{"compound": "intermetallic VNb", "space_group": "P21/m, monoclinic", "method": "vdW-DF", "remark": "without LO-TO splitting", "highest phonon wavenumber at q = 0 (without LO–TO splitting) [cm^-1]": 222}
{"compound": "rocksalt YN", "system": "+0.8% uniaxial strain along [110]", "method": "DFT (PBE)", "strain energy per atom [meV per atom]": 0.756, "σ (uniaxial, tension positive) [GPa]": 2.317}
{"compound": "CsCu2I3", "space_group": "Cmcm", "experimental value": "volume 35.30 Å³/atom (diffraction)", "method": "DFT (r2SCAN)", "mean atomic volume [Å³ per atom]": 37}
{"compound": "ordered Hf0.25Zr0.5Ti0.25O2", "space_group": "C222, orthorhombic", "system": "C222 order with 50% unlike pairs", "method": "PBEsol+U", "relative energy vs. the C222 ordering with 100% heteroatomic pairs [meV per atom]": 1.402}
{"compound": "ordered Sn0.5Si0.5C", "space_group": "P63mc, hexagonal", "system": "+4.5% shear strain between [1-100] and [0001]", "method": "DFT (PBEsol)", "hole effective mass (harmonic mean over directions) [m₀]": 0.479, "strain energy per atom [meV per atom]": 7.485, "shear stress τ [GPa]": 4.045}
{"compound": "zirconium niobium oxide Zr3NbO8", "space_group": "Pmmm, orthorhombic", "method": "DFT (PBEsol)", "remark": "doubtful", "density of states within about 0.4 eV of the Fermi energy [states/eV per atom]": 0.324}
{"compound": "rocksalt SrS", "system": "+2% uniaxial strain along [001]", "experimental value": "unstrained SrS (NaCl structure, Fm-3m): smallest direct gap 4.83 eV (2 K, at X)", "method": "HSE03", "computed Eg (direct) [eV]": 3.754}
{"compound": "ordered YGa0.5Al0.5O3", "space_group": "P-6m2, hexagonal", "method": "DFT (PBE)", "hole effective mass (harmonic mean over directions) [m₀]": 1.183}
{"compound": "CrNbO4", "space_group": "Pmn21", "method": "PET-OMat-S (machine-learned potential)", "mean atomic volume [Å³ per atom]": 13}
{"compound": "scandium yttrium nitride Sc2YN3", "space_group": "I4/mmm, tetragonal", "method": "WC", "remark": "doubtful: it includes the strain energy of another functional's geometry", "formation energy [eV per atom]": -2.2}
{"compound": "CdAs2SnS6", "system": "freestanding sheet", "method": "DFT (PBE)", "electron affinity [eV]": 4.6}
{"compound": "MoSeTe", "space_group": "P-6m2, hexagonal", "method": "DFT (r2SCAN)", "me* [m₀]": 0.70}
{"compound": "Li2RhNi2C2", "space_group": "Pbam", "method": "DFT (PBE)", "a [Å]": 5.309, "b-axis lattice constant [Å]": 9.357, "length of lattice vector c [Å]": 2.725}
{"compound": "rutile GeO2", "space_group": "P42/mnm", "method": "LAK", "remark": "doubtful: it includes the strain energy of another functional's geometry", "energy difference ΔE with respect to the Ima2 phase [meV per atom]": -127.7}
{"compound": "cobalt nickel silicide CoNiSi", "space_group": "F-43m, cubic", "method": "rSCAN", "density of states within about 0.2 eV of the Fermi energy [states/eV per atom]": 1.189, "average Fermi velocity [10⁵ m/s]": 2.478, "spin polarization around the Fermi energy [%]": -65.02, "maximum atom-resolved spin moment [μB]": 1.640}
{"compound": "ZrGe2O6", "space_group": "C222, orthorhombic", "method": "DFT (PBE)", "remark": "doubtful", "hole effective mass (harmonic mean over directions) [m₀]": 2.926}
{"compound": "TaPtSe2Te2", "space_group": "P3m1", "method": "LDA (VWN)", "density of states within about 0.2 eV of the Fermi energy [states/eV per atom]": 0.490}
{"compound": "ordered Mg0.5Cd0.5SnO3", "space_group": "R3, rhombohedral", "system": "+0.5% biaxial strain in the (0001) plane", "method": "DFT (PBEsol)", "a [Å]": 5.424, "length of lattice vector c [Å]": 14.36, "mass density [g/cm3]": 6.399, "average nearest-neighbor distance ⟨dNN⟩ [Å]": 2.076, "minimum first-shell distance around Mg [Å]": 2.088, "maximum distance from Mg to its first-shell neighbors [Å]": 2.202}
{"compound": "intermetallic AuCuSn2", "space_group": "P-3m1, trigonal", "method": "DFT (r2SCAN)", "remark": "doubtful: the k-mesh, or the interpolation on it, may be too coarse", "density of states within about 0.2 eV of the Fermi energy [states/eV per atom]": 0.320, "average Fermi velocity [10⁵ m/s]": 11.63}
{"compound": "Rb2AuSbI6", "space_group": "P4/mmm, tetragonal", "method": "DFT (PBEsol)", "mass density [g/cm3]": 5.064, "average nearest-neighbor distance ⟨dNN⟩ [Å]": 3.123, "a [Å]": 5.881, "length of lattice vector c [Å]": 11.86, "⟨dNN⟩ (Au site, 6-fold coordination) [Å]": 2.937}
{"compound": "rhenium molybdenum oxide ReMoO6", "space_group": "P4/mmm, tetragonal", "system": "+2% uniaxial strain along [100]", "method": "DFT (PBEsol)", "length of lattice vector c [Å]": 7.531, "mass density [g/cm3]": 5.777, "average nearest-neighbor distance ⟨dNN⟩ [Å]": 1.877, "minimum first-shell distance around Mo [Å]": 1.879, "maximum distance from Mo to its first-shell neighbors [Å]": 1.920, "average strain perpendicular to the loading direction [%]": -0.143}
{"compound": "hafnium nickel silicide Hf3Ni2Si3", "space_group": "Cmcm, orthorhombic", "system": "+1.6% biaxial strain in the (010) plane", "experimental value": "Hf3Ni2Si3 (Cmcm): a = 3.831, b = 9.862, c = 13.003 Å (diffraction, on the paper's own axes); unstrained Hf3Ni2Si3 (orthorhombic, Cmcm): density 9.97 g/cm³ (X-ray density, X-ray diffraction)", "method": "DFT (r2SCAN)", "a [Å]": 3.881, "b-axis lattice constant [Å]": 9.650, "length of lattice vector c [Å]": 13.05, "mass density [g/cm3]": 10.02, "average nearest-neighbor distance ⟨dNN⟩ [Å]": 2.459, "minimum first-shell distance around Ni [Å]": 2.274}
{"compound": "AlBP2", "space_group": "Pmm2, orthorhombic", "method": "rSCAN", "me* [m₀]": 0.42}
{"compound": "intermetallic AgIr3Ni2", "space_group": "P3m1, trigonal", "method": "PET-OMat-S (machine-learned potential)", "isotropic shear modulus μ (Hill approximation) [GPa]": 86.44, "modulus of elasticity (Hill average) [GPa]": 229.8, "elastic constant C11 [GPa]": 409.8, "elastic constant C12 [GPa]": 172.5, "elastic constant C13 [GPa]": 133.5, "elastic constant C33 [GPa]": 339.5}
{"compound": "intermetallic HfCu3", "space_group": "P63/mmc, hexagonal", "method": "DFT (r2SCAN)", "mean atomic volume [Å³ per atom]": 14}
{"compound": "ordered Ba0.5Ca0.5HfO3", "space_group": "P4/mmm, tetragonal", "method": "DFT (PBEsol)", "mass density [g/cm3]": 7.546, "average nearest-neighbor distance ⟨dNN⟩ [Å]": 2.222, "a [Å]": 5.813, "length of lattice vector c [Å]": 4.105, "⟨dNN⟩ (Ba site, 12-fold coordination) [Å]": 2.923}
{"compound": "lanthanum scandium oxide LaScO3", "space_group": "P3m1, trigonal", "system": "on the lattice of LaYO3", "experimental value": "unstrained LaScO3 (Pnma): band gap 6.0 eV (onset of optical conductivity)", "method": "HSE03", "computed band-gap energy [eV]": 4.7}
{"compound": "Sn2SiGe3", "space_group": "Cm, monoclinic", "system": "+1% uniaxial strain along [010]", "method": "MS2", "density of states within about 0.4 eV of the Fermi energy [states/eV per atom]": 0.083}
{"compound": "hafnium tin oxide HfSn3O8", "space_group": "P2/m, monoclinic", "method": "DFT (PBEsol)", "mean atomic volume [Å³ per atom]": 12}
{"compound": "ScZnAlO4", "space_group": "R3m", "method": "DFT (r2SCAN)", "mean atomic volume [Å³ per atom]": 11}
{"compound": "magnesium indium hafnium oxide MgIn2HfO6", "space_group": "P-3m1, trigonal", "method": "DFT (PBEsol)", "lowest zone-center optical phonon frequency (negative if imaginary) [cm^-1]": 64.37, "mean high-frequency relative permittivity": 4.904, "zero-frequency electronic refractive index (directional average)": 2.215}
{"compound": "TiZrNTe2", "system": "sheet, +1.5% biaxial strain in its plane", "method": "DFT (r2SCAN)", "remark": "doubtful", "workfunction [eV]": 4.7}